Calculated properties

We ran r²SCAN+D3(BJ) on HfSn2S2Se4 (space group P3m1) and found that its D_calc is 5.905 g/cm³, its average distance from each atom to its closest neighbor is 2.637 Å, its cell length a is 3.748 Å, its cell length c is 18.40 Å and its avg. NN distance at the Sn site (6 neighbors) is 2.667 Å. We ran DFT-r2SCAN on the Y-Hf-Zn-Al compound Y3HfZn2Al6 (space group R3m) and found that its volume is 19.0 Å³/atom. We ran DFT-r2SCAN on Hf3NiO (hafnium nickel oxide) (space group Cmcm) and found that its volume is 15.4 Å³/atom. We ran r²SCAN+rVV10 on PbGe5Se8 (space group C2/m) (on the lattice of Sn5PbSe8) and found that its density of states within about 0.4 eV of the Fermi energy is 0.438 states/eV per atom. When bismuth selenide iodide (space group P2_1/m) is calculated with HSE06+D3 (remark: doubtful: two programs disagree under rev-vdW-DF2), the cell length a is 6.913 Å. When A15 Ta3Sn is calculated with DFT-r2SCAN, the density of states within about 0.2 eV of the Fermi energy is 1.059 states/eV per atom. When LaNiNb2O7Cl (space group P4/mmm) is calculated with DFT-PBEsol, the magnetic moment per atom is 0.05 Bohr magnetons per atom. When K2NaUBr6 (space group Fm-3m) is calculated with DFT-PBEsol, the volume is 36.3 Å³/atom. We ran DFT-r2SCAN on Ga3AlBAs5 (space group R3m) and found that its D_calc is 4.912 g/cm³, its average distance from each atom to its closest neighbor is 2.337 Å, its cell length a is 3.897 Å, its cell length c is 47.92 Å and its average distance from the As site to its first coordination shell is 2.387 Å. When Mo3CoPt2Ni2 (space group Pmmm) is calculated with DFT-PBEsol, the formation energy is -0.11 eV atom⁻¹. We ran HSE12s on MnNiS2O8 (space group P-3m1) and found that its minimum optical phonon frequency ω_min at the Γ point (imaginary modes negative) is 12.10 1/cm. We ran PET-OMat-S (machine-learned potential) on Mo6Ru7 (space group R-3m) (remark: without LO-TO splitting) and found that its highest Γ-point phonon frequency is 306 1/cm. When CaCuZn2Se4 (calcium copper zinc selenide) (space group I-42m) (+1.2% uniaxial strain along [110]) is calculated with DFT-PBEsol, the strain energy is 0.228 meV per atom and the uniaxial stress σ (positive in tension) is 0.211 GPa. When SnGe2SeTe2 (space group Cm) (-0.75% uniaxial strain along [010]) is calculated with DFT-r2SCAN (remark: doubtful), the distance from germanium to the furthest atom in its first coordination sphere is 3.564 Å. We ran DFT-PBEsol on ordered Mg0.4Cd0.2Zn0.4Se (space group I-4m2) (+3.6% uniaxial strain along [100], other dimensions held) and found that its harmonic average of the effective mass of holes over crystal directions is 0.316 m₀, its strain energy is 7.998 meV per atom and its uniaxial stress σ (positive in tension) is 2.923 GPa. When TiZr2S5Se (space group Cm) (-2.25% biaxial strain in the (001) plane) is calculated with MVS, the photon energy at which the absorption coefficient reaches 10 μm⁻¹ is 1.533 eV, the optical reflectance for 589 nm light is 38.04 %, the index of refraction n for 589 nm light is 3.611, the imaginary part of the refractive index at 589 nm is 1.433, the index of refraction n for 193 nm light is 2.073 and the imaginary part of the refractive index at 193 nm is 1.753. We ran DFT-PBEsol on Pt2VNiGe2 (space group P-4m2) and found that its magnetic moment per atom is 0.30 Bohr magnetons per atom. When LiCrTe2 (P-3m1) is measured, the ordered moment is 3.09 μB (for Cr, 1.8 K, neutron powder diffraction). When LiCrTe2 (lithium chromium telluride) (space group P-3m1) is calculated with TPSS, the maximum local spin moment is 3.109 μ_B. When K4Co7O16 (potassium cobalt oxide) (space group P2_1) is calculated with DFT-HSE06 (remark: doubtful: the cell isn't fully relaxed), the volume is 12.4 Å³/atom. When WCo2Ni2Al5 (space group R3m) is calculated with HSEsol, the density of states within about 0.2 eV of the Fermi energy is 0.405 states/eV per atom. We ran B3PW91 on MgTiF6 (space group P-31c) and found that its computed Eg is 7.16 eV. We ran DFT (LDA) on SnPtS4 (tin platinum sulfide) (space group P3m1) (-1% biaxial strain in the (0001) plane) and found that its effective mass of electrons is 0.53 m₀. We ran DFT-HSE06 on Ga4In3P5As2 (space group R3m) (+3% biaxial strain in the (0001) plane) and found that its computed minimum direct band gap is 0.857 eV. When Hf2Ni3Si4 (space group P-3m1) is calculated with N12, the formation energy is -0.49 eV atom⁻¹. When WMo4Si3 (space group I4/mcm) (+2.25% shear strain between [100] and [001]) is calculated with PET-OMat-S (machine-learned potential), the strain energy is 2.252 meV per atom and the σ_shear is 2.217 GPa. When BaBiPO6 (space group P312) is calculated with DFT-r2SCAN, the VRH shear modulus G is 42.59 GPa, the Young's modulus (Voigt–Reuss–Hill average) is 112.4 GPa, the elastic constant C11 is 215.9 GPa, the elastic constant C12 is 114.2 GPa and the elastic constant C13 is 52.27 GPa. We ran DFT-PBEsol on In4NSb3 (space group I-42m) and found that its formation energy is 0.04 eV atom⁻¹. When Sn2As2Se5 (space group P-3m1) (P-3m1 order with 14% unlike pairs) is calculated with PET-MAD-S 1.6 (machine-learned potential) (remark: doubtful: it includes the strain energy of another functional's geometry), the formation energy is -0.20 eV atom⁻¹. We ran DFT-PBEsol on manganous chloride (space group P4/nbm) and found that its magnetic moment per atom is 0.00 Bohr magnetons per atom. We ran TM on ordered Hf0.5Zr0.5CoAuZn (space group P-4m2) and found that its density of states within about 0.2 eV of the Fermi energy is 0.450 states/eV per atom, its spin polarisation near the Fermi level is 8.75 % and its maximum local spin moment is 1.488 μ_B. Measurements on SnS2 (P-3m1) at ambient pressure find a refractive index of 2.16 (along c). We ran r²SCAN+D3(BJ) on 4H-stannic sulfide (at 4 GPa) and found that its photon energy at which the absorption coefficient reaches 10 μm⁻¹ is 2.555 eV, its optical reflectance for 589 nm light is 28.15 %, its index of refraction n for 589 nm light is 3.260, its imaginary part of the refractive index at 589 nm is 0.044, its index of refraction n for 193 nm light is 2.569 and its imaginary part of the refractive index at 193 nm is 2.564. We ran DFT-r2SCAN on the Mg-Y compound Mg5Y (space group P6/mmm) and found that its density of states within about 0.2 eV of the Fermi energy is 0.509 states/eV per atom and its structural energy difference relative to the Cmmm form is 40.84 meV per atom.